## AuSnSb [P213]
GGA-PBEsol results
volume: 24.3 Å³ per atom

## AsSeBr [P6₃mc, hexagonal]
rev-vdW-DF2 results
volume: 26.0 Å³ per atom

## PtPdB₂ [I4̄m2, tetragonal], 4.5 GPa
GGA-PBEsol results
volume: 13.1 Å³ per atom

## BiInO3 [Pna21]
GGA-PBEsol results
volume: 14.0 Å³ per atom
experiment: volume = 13.99 Å³/atom (diffraction)

## Zn5Se2S2Te [Imm2]
r²SCAN results
volume: 22.5 Å³ per atom

## SnO2 [P21/c]
PET-OMat-S+D3(BJ) (machine-learned potential) results
volume: 12.0 Å³ per atom
experiment: SnO2 (P42/mnm): volume = 11.91 Å³/atom (diffraction)

## V₂TiZr₃C₆ [P3m1, trigonal]
GGA-PBEsol results
volume: 10.9 Å³ per atom

## zinc-blende BP [F4̄3m, cubic], -1.6% [001] uniaxial strain
GGA-PBEsol results
volume: 11.4 Å³ per atom
experiment: unstrained BP (F-43m): volume = 11.77 Å³/atom (diffraction)

## Al₂CdZn₂ [I4/mmm, tetragonal]
r2SCAN+SOC results
volume: 18.0 Å³ per atom

## AlRbO₂ [I4̄2d, tetragonal]
revTPSS results
volume: 15.7 Å³ per atom
experiment: AlRbO2 (Fd-3m): volume = 15.47 Å³/atom (diffraction)

## TiK₂Br₄Cl₂ [I4/mmm, tetragonal]
r2SCAN+rVV10 results
volume: 28.5 Å³ per atom

## Zn₂Be₂TeSe₃ [Pm, monoclinic], +2% (100) biaxial strain
HSE12 results
volume: 21.9 Å³ per atom

## Ga₂Cu₂Se₃S [C2, monoclinic]
GGA-PBEsol results
volume: 20.6 Å³ per atom

## AlIn3 [P63/mmc]
vdW-DF-C09 results
volume: 24.3 Å³ per atom

## HgO [P6₃mc, hexagonal]
r²SCAN results
volume: 17.1 Å³ per atom
experiment: HgO (Imm2): volume = 16.13 Å³/atom (diffraction)

## Sc2AlN3 [Cmcm]
HSE results
volume: 10.4 Å³ per atom

## Zr4AuAg [P4/mmm]
HSE results
volume: 21.3 Å³ per atom

## MgPb₄S₅ [R3̄m, rhombohedral]
GGA-PBEsol results
volume: 24.1 Å³ per atom

## Ag₃La₂Ba [P4/mmm, tetragonal]
GGA-PBEsol results
volume: 28.2 Å³ per atom

## PtSrAs [P6̄m2, hexagonal]
AM05 results
volume: 23.2 Å³ per atom

## Ge3Si [Pmma]
r²SCAN results
volume: 22.0 Å³ per atom

## Sn₂GeSi [Pmm2, orthorhombic], +1.5% (001) biaxial strain
r2SCAN+D3(BJ) results
volume: 28.0 Å³ per atom

## stannite-type SnZnAg₂S₄, +0.5% (001) biaxial strain
r²SCAN results
volume: 23.0 Å³ per atom

## Sc₂TeSe [P6̄m2, hexagonal], +3% [0001] uniaxial strain
SG4 results
volume: 22.1 Å³ per atom

## Ti2N [P-3m1]
r²SCAN results
volume: 12.3 Å³ per atom
experiment: Ti2N (I41/amd): volume = 12.58 Å³/atom (diffraction)

## ScCsS₂O₈ [P3̄m1, trigonal]
GGA-PBEsol results
volume: 17.0 Å³ per atom

## InTlS [Cmcm, orthorhombic]
PET-MAD-S 1.6 (machine-learned potential) results
volume: 27.7 Å³ per atom

## Cs2Ca2AsBi [P4mm]
r²SCAN results
volume: 41.4 Å³ per atom

## PbBePAs [I2₁2₁2₁, orthorhombic]
GGA-PBEsol results
volume: 21.7 Å³ per atom

## V2CGa [P63/mmc]
GGA-PBEsol results
volume: 11.6 Å³ per atom

## VGaF3 [Pm-3m]
TPSSh results
volume: 14.0 Å³ per atom

## ScZnGaAl [Pmmm]
HSE results
volume: 16.9 Å³ per atom